| Crystal | Symmetry | System | experiment | Functional | Remark | Highest phonon wavenumber at q = 0 (without LO–TO splitting) [1/cm] |
|---|---|---|---|---|---|---|
| ZnSnO3 | R32 | - | - | r²SCAN | without LO-TO splitting | 674 |
| ScV | R-3m | - | - | MACE-MPA-0 (machine-learned potential) | without LO-TO splitting | 148 |
| Ru4CSi3 | R3 | - | - | PET-OMAD-S (machine-learned potential) | without LO-TO splitting | 572 |
| MnFe | P4/mmm | -4.5% biaxial strain in the (100) plane | - | PBEsol | doubtful; without LO-TO splitting | 254 |
| NbWS4 | P-6m2 | - | - | r2SCAN+D3(BJ)-ATM | without LO-TO splitting | 421 |
| MoNb7N8 | Pmmm | - | - | PET-OMAD-S (machine-learned potential) | without LO-TO splitting | 610 |
| TaP | Fm-3m | - | TaP (I41md): highest zone-centre phonon 411 cm⁻¹ (single crystal, Raman at room temperature) | SevenNet-l3i5 (machine-learned potential) | without LO-TO splitting | 259 |
| Ga3AlB2N6 | Cm | - | - | PET-MAD-S 1.6+D3(BJ) (machine-learned potential) | without LO-TO splitting | 1408 |
| Cs2FCl | R-3m | (0001) biaxial strain, ε = +1.2% | - | PBEsol | without LO-TO splitting | 169 |
| InGaSb2 | P3m1 | - | - | PET-OMAD-S+D3(BJ) (machine-learned potential) | without LO-TO splitting | 212 |
| Hf2ZrCN2 | Imm2 | - | - | PET-OMAD-S (machine-learned potential) | without LO-TO splitting | 622 |
| L12 Fe3Pt | Pm-3m | - | - | r²SCAN | without LO-TO splitting | 274 |
| SnSb2Te4 | - | 2D form, biaxial strain ε∥ = -0.8% | - | PBE | without LO-TO splitting | 166 |
| LiAgF2 | R-3m | uniaxial strain ∥ [1-100]: -3% | - | r²SCAN | without LO-TO splitting | 491 |
| InAlBN3 | P3m1 | - | - | PET-OMat-S (machine-learned potential) | without LO-TO splitting | 1191 |
| ZrHf7Si8 | Cmmm | - | - | PET-OMat-S (machine-learned potential) | without LO-TO splitting | 342 |
| Nb3VC4 | Pm-3m | - | - | PBEsol | without LO-TO splitting | 629 |
| GeSi2 | Imm2 | - | - | r²SCAN | without LO-TO splitting | 487 |
| cubic CaF2 | - | (001)-plane biaxial strain: -3%, cell clamped out of plane | unstrained CaF2 (fluorite, Fm-3m): highest zone-centre phonon 320 cm⁻¹ (Raman spectroscopy) | PBEsol | without LO-TO splitting | 364 |
| SiSn | P-3m1 | - | - | PET-MAD-S 1.6 (machine-learned potential) | without LO-TO splitting | 409 |
| Ba2IrO4 | I4/mmm | - | - | LDA | without LO-TO splitting | 628 |
| cubic CsSnBr3 | Pm-3m | - | - | PBE | without LO-TO splitting | 40 |
| geikielite (MgTiO3) | - | - | highest zone-centre phonon 714 cm⁻¹ (powder, 293 K, Raman spectroscopy) | LDA | without LO-TO splitting | 718 |
| BaS2 | C2/c | - | BaS2 (C2/c): highest zone-centre phonon 474 cm⁻¹ (nanostructure, Raman) | PBE | without LO-TO splitting | 449 |